formula  symmetry  method  elastic modulus C33 [GPa]  elastic modulus C44 [GPa]  elastic modulus C66 [GPa]  experiment
dreyerite (BiVO₄)  -  LAK  271  36.7  9.1  -
galena (PbS)  Fm-3m  PBE+D3  145  19.3  19.3  C44 = 25 GPa (single crystal)
AlB2-type TiB2  P6/mmm  MS2  468  277  316  C33 = 432 GPa (single crystal, dynamic resonance), C44 = 262.6 GPa (single crystal, 300 K), C66 = 302.7 GPa (resonant ultrasound spectroscopy)
rhombohedral Bi₂Te₃  No. 166  PBE0  13.2  5.2  22.0  C33 = 47.68 GPa (single crystal, 300 K, sound velocity), C44 = 25 GPa (Brillouin scattering near the c axis), C66 = 23.35 GPa (single crystal, 300 K, sound velocity)
CoSb3  Im-3  r2SCAN+D4  207  58.3  58.3  -
goslarite (ZnSO₄·7H₂O)  -  r²SCAN  35.8  11.6  18.8  -
Cd₂SiO₄  No. 70  GGA-PBE  248  22.5  35.3  -
PbHfO3  Pbam  GGA-PBE  235  70.3  76.2  -
tetragonal WSi2  I4/mmm  rev-vdW-DF2  531  199  202  C33 = 552.3 GPa, C44 = 211.6 GPa, C66 = 217.5 GPa
body-centered cubic Na  -  r2SCAN+D4  8.8  6.4  6.4  C44 = 4.34 GPa (bcc, single crystal, 299 K, adiabatic)
antifluorite Mg2Sn  Fm-3m  optB86b-vdW  76.2  33.4  33.4  C44 = 36.6 GPa (sound velocities)
rock-salt NaBr  Fm-3m  r2SCANh  46.7  10.9  10.9  C44 = 10.17 GPa (single crystal, 240 K)